First-principles data

Formula & Space group & Case & Functional & Remark & Average volume per atom [A^3/atom] & observed \\
\hline
TaCoW2 & F-43m & biaxially strained by +3% in the (001) plane & PBEsol & not the ground state & 15 & - \\
Sn3Si5C4Ge4 & P3m1 & pressurized to 7.5 GPa & PBEsol & - & 16 & - \\
Cs4SeS4 & P-43m & +1.5% biaxial strain in the (111) plane & PBEsol & - & 37 & - \\
VTaC2 & P-6m2 & - & PBE & - & 12 & - \\
InGa2N3 & P3m1 & +2% biaxial strain in the (0001) plane & PET-OMat-S (machine-learned potential) & - & 14 & - \\
PdS & P6_3mc & - & MACE-MPA-0 (machine-learned potential) & doubtful: it relaxed to a cell whose proportions differ from the given one's by over 8% & 21 & PdS (P42/m): volume 17.08 Å³/atom (diffraction) \\
InAl2PAs2 & Imm2 & - & GFN1-xTB (tight binding) & - & 23 & - \\
Cs2Sn2Cl3Br3 & Pmmm & - & PET-OMat-S (machine-learned potential) & - & 38 & - \\
PdNi3SiGe3 & Pm & [100] axis strained uniaxially by +3.6% & LDA & - & 13 & - \\
ordered Ge0.375Si0.625 & Cmm2 & - & optB88-vdW & - & 22 & - \\
NaLiV2O6 & C2/c & biaxially strained by +2% in the (001) plane & PBEsol & - & 14 & unstrained NaLiV2O6 (C2/c): volume 13.27 Å³/atom (diffraction) \\
ordered Ta0.25Nb0.75S2 & P2/m & biaxially strained by +1.5% in the (001) plane & PBEsol & - & 19 & - \\